(001)-oriented Sr$_{2}$NF surface (Fd$\bar{3}$m, No. 227), slab thickness = 13.2 Å by r2SCAN+D4 -> calculated band-gap energy 1.19 eV
Rb$_{2}$Cd$_{5}$As$_{4}$ (Cmcm, No. 63), V$_{\mathrm{As}}^{0}$ (site 2 of 2), 44-atom supercell by HSE06 -> calculated max. energy gap near E$_{F}$ 0.421 eV, calculated HOMO-LUMO gap 0.000 eV
La7Bi2SbN2 (I4/mmm), neutral O interstitial, 24-atom cell by r2SCAN -> density of states N(E) averaged over approximately E$_{F}$ ± 0.4 eV 0.641 states/eV per atom
NaMo6Se8 (R-3) by r2SCAN -> density of states N(E) averaged over approximately E$_{F}$ ± 0.4 eV 0.472 states/eV per atom
Hf$_{4}$ZnAlN$_{2}$ (P$\bar{6}$m2, No. 187) by HSE06 -> density of states N(E) averaged over approximately E$_{F}$ ± 0.2 eV 0.232 states/eV per atom
CaYCuSTe$_{2}$ (Cmcm, No. 63) by CAM-B3LYP -> calculated max. energy gap near E$_{F}$ 4.239 eV, calculated HOMO-LUMO gap 4.239 eV
(100)-oriented NaAgF$_{2}$ surface (C2/m, No. 12), slab thickness = 13.6 Å by SevenNet-l3i5 (machine-learned potential) -> specific surface energy 0.19 J/m²
Bi2TeSeS (C2/m, No. 12) by LDA -> hole conductivity effective mass (directional harmonic mean) 0.219 m0
Si2GeN4 (P21/m), (010) surface, 7.4 Å film by rev-vdW-DF2 -> electron affinity χ 4.99 eV
La6SeSO6 (R3, No. 146) by HSE06 -> volume 21.3 Å^3/atom
(100)-oriented BaYb$_{2}$NiO$_{5}$ surface (Immm, No. 71), slab thickness = 3.7 Å by r2SCAN (remark: doubtful: the cell isn't fully relaxed) -> net magnetic moment μ 0.44 Bohr magnetons per atom
Sr2GeNAs (P21/m) by mBEEF -> hole conductivity effective mass (directional harmonic mean) 0.545 m0
(11$\bar{2}$0)-oriented In$_{2}$AuCoSb$_{2}$ surface (R$\bar{3}$m, No. 166), slab thickness = 6.7 Å by HSE06 -> density of states N(E) averaged over approximately E$_{F}$ ± 0.2 eV 0.316 states/eV per atom
Mg2MnCl6 (C2/m) by r2SCAN+rVV10 (remark: doubtful) -> hole conductivity effective mass (directional harmonic mean) 1.536 m0
La6SbTe3S2 (C2/m), Se substituting for S, 1 in 6 by BEEF-vdW -> density of states N(E) averaged over approximately E$_{F}$ ± 0.4 eV 0.684 states/eV per atom
WCl$_{4}$ (C2/m, No. 12), Te$_{\mathrm{Cl}}$ (site 1 of 3), 1-in-24 replacement by GW (G₀W₀@r2SCAN) -> calculated HOMO-LUMO gap 1.229 eV
Sr$_{2}$In$_{2}$Bi$_{2}$As (C2/m, No. 12), V$_{\mathrm{In}}^{0}$, 28-atom simulation cell, with respect to the elemental phases by r2SCAN -> ΔE$_{f}$ 0.84 eV
(110)-oriented MnP-type VS surface, slab thickness = 5.5 Å by PBEsol -> specific surface energy 1.41 J/m²
ZrSSe (P3m1, No. 156), V$_{\mathrm{S}}^{0}$ (site 4 of 4), 36-atom simulation cell, with respect to the elemental phases by r2SCAN+D3(BJ) -> ΔE$_{f}$ 3.78 eV
(001)-oriented WCr surface (P4/nmm, No. 129), slab thickness = 6.0 Å by r2SCAN -> density of states N(E) averaged over approximately E$_{F}$ ± 0.2 eV 1.139 states/eV per atom
HfRuPdGa (I-4m2) by r2SCAN+D3(BJ) -> density of states N(E) averaged over approximately E$_{F}$ ± 0.4 eV 0.283 states/eV per atom
MgHfTi$_{2}$C (P4/mmm, No. 123), V$_{\mathrm{Hf}}^{0}$, 30-atom supercell by r2SCAN -> density of states N(E) averaged over approximately E$_{F}$ ± 0.4 eV 0.652 states/eV per atom
CuBiO$_{3}$ (P2$_{1}$/c, No. 14) by PBEsol -> volume 13.4 Å^3/atom
CoNi4O8 (C2/m) by r2SCAN -> cell parameter a 9.738 Å, b-axis length 5.607 Å, cell parameter along the c axis 5.698 Å
TiIr2Ga (P4/mmm), Sc substituting for Ti, 1 in 8 by r2SCAN -> cell parameter a 4.101 Å, cell parameter along the c axis 3.438 Å, average of the 12 shortest interatomic distances from the doping site 2.792 Å, ΔV/V (per-atom volumes) 0.607 %
Hf2GaC (R-3m), neutral Ga vacancy, 28-atom cell, from the pure elements by r2SCAN -> ΔE$_{f}$ 2.31 eV
(100)-oriented Ge$_{2}$Si surface (Cmc2$_{1}$, No. 36), H-terminated 11.8 Å slab by PBEsol -> VBM depth below vacuum 4.41 eV
OsCl$_{4}$ (Cmmm, No. 65) by r2SCAN+D3(BJ) -> cell parameter a 7.961 Å, b-axis length 8.300 Å, cell parameter along the c axis 3.586 Å [measured: a = 7.929, b = 8.326, c = 3.56 Å (experimental cell quoted from Inorg. Chem. 16, on the paper's own axes)]
KAuTe (P6$_{3}$/mmc, No. 194), Pb$_{\mathrm{Au}}$, 12.5% Pb doping by HSE06 (remark: doubtful: a missing or small moment may come from starting with too little spin, or none) -> net spin magnetisation per cell 0.000 Bohr magnetons, maximum local spin moment 0.000 Bohr magnetons
ordered W$_{0.5}$Mo$_{0.5}$Pt$_{2}$ (P4/mmm, No. 123) by rev-vdW-DF2 (remark: doubtful: it includes the strain energy of another functional's geometry) -> enthalpy of formation -0.34 eV/atom
TiIrGe (Pnma, No. 62), C$_{\mathrm{i}}^{0}$, 24-atom supercell by HSE06 -> density of states N(E) averaged over approximately E$_{F}$ ± 0.4 eV 0.430 states/eV per atom
Si$_{3}$CSn$_{2}$ (Cm, No. 8) by r2SCAN -> cell parameter a 12.66 Å, b-axis length 3.869 Å, cell parameter along the c axis 5.509 Å